Simulation summary

Formula	Space group	System	measured	Theory	Remark	Result
SrZnO2	#166	-	SrZnO2 (Pnma): band gap 3.95 eV (nanostructure, optical absorption edge)	TASK	-	calculated direct band gap 4.451 eV
Mo	#229	+1% uniaxial strain along [110]	Mo (Im-3m): product of resistivity and mean free path 7.7 10⁻¹⁶ Ω m² (film, 295 K, by Fuchs' model, Fuchs-Sondheimer fit of resistivity against thickness); unstrained Mo (Im-3m): plasma energy 7.46 eV (by Drude fit to optical constants)	revTPSS	-	density of states within about 0.2 eV of the Fermi energy 0.612 states/eV per atom; mean Fermi velocity ⟨vF⟩ 7.982 10⁵ m/s; Drude plasma energy ħω_p averaged over directions 8.536 eV; orientation-averaged ρλ product 6.199 10⁻¹⁶ Ω m²
Zr3SnO8	#215	-	-	PBEsol	-	V/N 11 A^3/atom
Sr2CaPbTe4	P2/m	-	-	PBEsol	doubtful	hole effective mass (harmonic mean over directions) 0.605 m_e
CuTlGeS4	#82	-	-	r²SCAN	-	hole effective mass (harmonic mean over directions) 0.396 m_e; GH 19.49 GPa; aggregate Young's modulus Y (VRH) 50.13 GPa; stiffness matrix element C11 55.46 GPa; stiffness matrix element C12 24.49 GPa
Ta4CuAg2	#65	-	-	PET-OMat-S (machine-learned potential)	-	V/N 17 A^3/atom
Pb2MnTeO6	#225	on the lattice of Ba2MnTeO6	-	HSE06	-	magnetic moment 0.5 μ_B/atom
Cd4Zn3S6Se	#160	+1% biaxial strain in the (0001) plane	-	HSE06	-	min. optical phonon freq. at Γ (imag. as negative) 26.00 1/cm
Zr3Pt2RhZn3	#189	-	-	PET-OMAD-S (machine-learned potential)	-	stiffness matrix element C44 77.89 GPa; νH 0.331; longitudinal acoustic velocity (polycrystalline average) 4.612 km/s; transverse sound velocity vt of the polycrystalline aggregate 2.318 km/s; Debye temperature derived from elastic moduli 303.0 K
YTi2N3	#164	-	-	r²SCAN	-	min. optical phonon freq. at Γ (imag. as negative) 161.0 1/cm
orthorhombic PtSi	Pnma	+3% biaxial strain in the (100) plane	unstrained PtSi (B31, Pnma): band gap 0 eV (a metal, no gap)	LDA	-	calculated band gap 0.0 eV
MgCu2SiS4	I-42m	+0.75% biaxial strain in the (001) plane	-	r²SCAN	-	lattice strain Δd/d0 of the (001) planes -0.975 %
Ba3As2	#164	-	-	LDA	-	frequency of the highest optical mode at Γ in the computed cell 139.6 1/cm
Mg2ScPd2	C2/m	+0.8% uniaxial strain along [001]	-	PET-OMAD-S (machine-learned potential)	-	V/N 17 A^3/atom
moganite (SiO2)	C2/c	+1% biaxial strain in the (010) plane	unstrained SiO2 (amorphous): electronic permittivity 2.13 (293 K, square of refractive index), refractive index 1.458 (visible)	r2SCAN+D3(BJ)-ATM	-	min. optical phonon freq. at Γ (imag. as negative) 64.63 1/cm; relative permittivity εr (electronic contribution, averaged over directions) 2.387; direction-averaged n(0) 1.545
AgInSn	R-3m	on the lattice of AgAuSn	-	PBEsol	-	density of states within about 0.2 eV of the Fermi energy 0.415 states/eV per atom; Drude plasma energy ħω_p averaged over directions 7.262 eV; free-carrier plasma energy in the ab plane 6.963 eV; Drude plasma energy ħω_p along the c axis 7.826 eV; orientation-averaged ρλ product 10.32 10⁻¹⁶ Ω m²; basal-plane ρλ 10.59 10⁻¹⁶ Ω m²